Calculated properties

Task: estimate the CHGNet 0.3.0 (machine-learned potential) result for TiTa (Cmmm, orthorhombic) (-2.4% uniaxial strain along [100]).
Answer: V/N 18 Å^3/atom

Task: estimate the r²SCAN+D3(BJ) result for a sheet of ScInSe2Te.
Answer: lowest zone-centre optic mode frequency (negative when imaginary) 11.68 cm⁻¹

Q: What does CHGNet 0.3.0 (machine-learned potential) give for BiRuO3 (R3c, rhombohedral) (remark: doubtful: it relaxed to a cell whose proportions differ from the given one's by over 8%; without LO-TO splitting)?
A: The maximum zone-center phonon frequency (no LO-TO splitting) is 622 cm⁻¹.

Q: What does PET-OMat-S (machine-learned potential) give for FePt2Ni3 (P4/mmm, tetragonal) (+2% biaxial strain in the (001) plane, other dimensions held)?
A: The strain energy E_s is 13.28 meV per atom and the half-trace of the in-plane stress tensor (compression negative) is 7.878 GPa.

Task: estimate the PBE+D3(BJ) result for ZrSnS4 (P2/m, monoclinic).
Answer: minimum distance from Zr to its nearest neighbors 2.552 angstrom and longest center-to-vertex distance in the Zr coordination polyhedron 2.606 angstrom

Task: estimate the PBE+D3 result for Ca4SbB3O10 (Cm, monoclinic).
Answer: conduction-band effective mass 0.88 m_e

Q: What does PBE+D3(BJ) give for MoSeTe (P-6m2)?
A: The E_f is -0.4 eV per atom.

Task: estimate the DFT-PBE result for NiFe (P4/mmm, tetragonal) (+6.75% shear strain between [001] and [110]).
Answer: density of electronic states g(E) within roughly 0.2 eV on either side of the Fermi level 1.151 states/eV per atom, spin polarisation near the Fermi level -55.98 %, largest on-site spin moment 2.513 μB, strain energy E_s 12.85 meV per atom and σ_shear 5.603 GPa
In experiments on unstrained Fe0.5Ni0.5 (alloy, Fm-3m), the ordered moment is 2.6 μB (for Fe, neutron diffraction and magnetometry).

Task: estimate the DFT-PBE result for Hf2CuAl (P3m1, trigonal).
Answer: V/N 19 Å^3/atom

Task: estimate the DFT-r2SCAN result for cuprite-type Ag2O (Pn-3m) (remark: doubtful: the gap is so narrow that the bands may be inverted).
Answer: conduction-band effective mass 0.52 m_e
When Ag2O (Pn-3m) is measured, the electron mass is 0.7 m_e.

Q: What does PET-OMat-S (machine-learned potential) give for TiTaAl2 (P4/mmm)?
A: The incompressibility is 129 GPa.

Task: estimate the Tersoff (force field) result for Ge5Si11 (Pm, monoclinic) (+1% biaxial strain in the (010) plane).
Answer: strain energy E_s 2.425 meV per atom and half-trace of the in-plane stress tensor (compression negative) 1.828 GPa

Q: What does rSCAN give for a sheet of TiSTe (-0.75% uniaxial strain in its plane, at right angles to a shortest lattice vector)?
A: The density of electronic states g(E) within roughly 0.2 eV on either side of the Fermi level is 0.267 states/eV per atom.

Task: estimate the PET-OMat-S (machine-learned potential) result for GaAl5N6 (P3m1).
Answer: V/N 11 Å^3/atom

Task: estimate the PW91 result for ZrTi2MoSi8 (C222, orthorhombic) (-3.6% uniaxial strain along [001], other dimensions held).
Answer: density of electronic states g(E) within roughly 0.4 eV on either side of the Fermi level 0.349 states/eV per atom

Task: estimate the DFT-PBE result for LaB2C2 (P4/mbm, tetragonal) (+2% biaxial strain in the (001) plane, other dimensions held).
Answer: density of electronic states g(E) within roughly 0.2 eV on either side of the Fermi level 0.212 states/eV per atom, strain energy E_s 16.23 meV per atom and half-trace of the in-plane stress tensor (compression negative) 10.86 GPa

Q: What does r²SCAN+rVV10 give for SnPbZr2O6 (Pmm2)?
A: The E_f is -2.7 eV per atom.

Q: What does PBE+D3(BJ) give for zinc pyroarsenate (C2/m, monoclinic) (+2.4% biaxial strain in the (010) plane, other dimensions held)?
A: The conduction-band effective mass is 0.26 m_e.

Q: What does PW91 give for PbNbO3 (Pm-3m, cubic)?
A: The density of electronic states g(E) within roughly 0.2 eV on either side of the Fermi level is 0.379 states/eV per atom.

Q: What does DFT-PBE give for CdSnSb2 (R3m, rhombohedral) (-4.5% biaxial strain in the (0001) plane)?
A: The density of electronic states g(E) within roughly 0.2 eV on either side of the Fermi level is 0.261 states/eV per atom, the average electron speed at the Fermi level is 5.342 10⁵ m/s, the strain energy E_s is 36.56 meV per atom and the half-trace of the in-plane stress tensor (compression negative) is -3.581 GPa.

Q: What does DFT-PBE give for TaVC (P3m1, trigonal)?
A: The V/N is 13 Å^3/atom.

Task: estimate the DFT-PBEsol result for In3Al3N4As2 (P3m1, trigonal) (-0.75% biaxial strain in the (0001) plane).
Answer: density of electronic states g(E) within roughly 0.4 eV on either side of the Fermi level 0.077 states/eV per atom, strain energy E_s 1.159 meV per atom and half-trace of the in-plane stress tensor (compression negative) -1.447 GPa

Q: What does MS2 give for MgYAuPb (F-43m, cubic) (+1% biaxial strain in the (001) plane)?
A: The half-trace of the in-plane stress tensor (compression negative) is 0.539 GPa.

Task: estimate the optB88-vdW result for MnFeNi (P3m1, trigonal) (-1.5% uniaxial strain along [0001]).
Answer: V/N 10 Å^3/atom

Task: estimate the PET-MAD-S 1.6 (machine-learned potential) result for Hf3ZrNb2N6 (P3m1, trigonal).
Answer: lowest zone-centre optic mode frequency (negative when imaginary) 70.45 cm⁻¹

Task: estimate the DFT-PBEsol result for CdSnPbCl6 (P312, trigonal) (remark: without LO-TO splitting).
Answer: maximum zone-center phonon frequency (no LO-TO splitting) 250 cm⁻¹

Task: estimate the r²SCAN+rVV10 result for stannous iodide (R-3m, rhombohedral).
Answer: E_f -0.8 eV per atom
Measurements on SnI2 (C2/m) find a formation enthalpy of -149 kJ/mol (298 K).

Q: What does DFT-PBEsol give for Ti3Pd3GeSi2 (P-62m) (-3.6% biaxial strain in the (0001) plane)?
A: The calculated VBM–CBM gap is 0.0 eV.

Q: What does DFT-r2SCAN give for rocksalt strontium monoselenide (Fm-3m, cubic)?
A: The V/N is 31 Å^3/atom.
Experimentally, it has a volume of 30.23 Å³/atom (diffraction).

Q: What does GFN1-xTB (tight binding) give for SiGe7 (Pmm2, orthorhombic) (+2% biaxial strain in the (100) plane)?
A: The strain energy E_s is 6.870 meV per atom and the half-trace of the in-plane stress tensor (compression negative) is 2.282 GPa.

Task: estimate the WC result for Li2LuCl5 (I4/m) (-2.25% uniaxial strain along [110]).
Answer: V/N 22 Å^3/atom

Q: What does PET-OMat-S (machine-learned potential) give for TiW2CN2 (P-6m2, hexagonal)?
A: The incompressibility is 332 GPa.